Simulation summary

Within HSE06, Mo3Ru3Ga2 in R3m is found to have a cell volume per atom of 14.2 Å3/atom.
Within PET-MAD-S 1.6+D3(BJ) (machine-learned potential), K2Na2PoSe in P4/nmm is found to have a cell volume per atom of 31.6 Å3/atom.
Pt$_6$ZnSb in #123 (+1.2% biaxial strain in the (001) plane) was studied in PET-OMat-S (machine-learned potential), where its cell volume per atom equals 16.1 Å3/atom.
MgCdZnSe$_2$S in #4 was studied in HSE06, where its cell volume per atom equals 24.8 Å3/atom.
Within r2SCAN, Au$_2$Cu in #65 is found to have a cell volume per atom of 15.7 Å3/atom.
Experiment gives NaUO3 (Pnma) a volume of 14.14 Å³/atom (diffraction). Within r2SCAN, NaUO$_3$ in #221 is found to have a cell volume per atom of 15.6 Å3/atom.
Sc2S3 in Fddd (at 1 GPa) was studied in r2SCAN, where its cell volume per atom equals 21.0 Å3/atom.
Within r2SCAN-L, Sc$_2$TiN$_3$ in #65 is found to have a cell volume per atom of 10.7 Å3/atom.
Within LDA, ordered Hg$_{0.75}$Zn$_{0.25}$S$_{0.5}$Se$_{0.5}$ in #156 (+1% uniaxial strain along [1-100]) is found to have a cell volume per atom of 24.9 Å3/atom.
Measurements on C18Br6 (Fdd2) at ambient pressure find a volume of 19.28 Å³/atom (150 K, diffraction). C$_{18}$Br$_6$ in #43 (at 1.5 GPa) was studied in HSE06+D3(BJ), where its cell volume per atom equals 17.4 Å3/atom.
Within r2SCAN, Nb4CrMoB4 in P4/m is found to have a cell volume per atom of 11.8 Å3/atom.
Within HSE06, TaWCo4 in P-3m1 is found to have a cell volume per atom of 12.0 Å3/atom.
Within PBEsol, CdSnSi$_2$O$_7$ in #5 is found to have a cell volume per atom of 12.0 Å3/atom.
W$_3$Au in #223 was studied in SevenNet-l3i5 (machine-learned potential), where its cell volume per atom equals 16.6 Å3/atom.
Within PBEsol, WMo$_3$VC$_5$ in #38 (-1% uniaxial strain along [001]) is found to have a cell volume per atom of 9.9 Å3/atom.
Within r2SCAN, MgSn$_4$S$_2$Te$_3$ in #139 is found to have a cell volume per atom of 28.4 Å3/atom.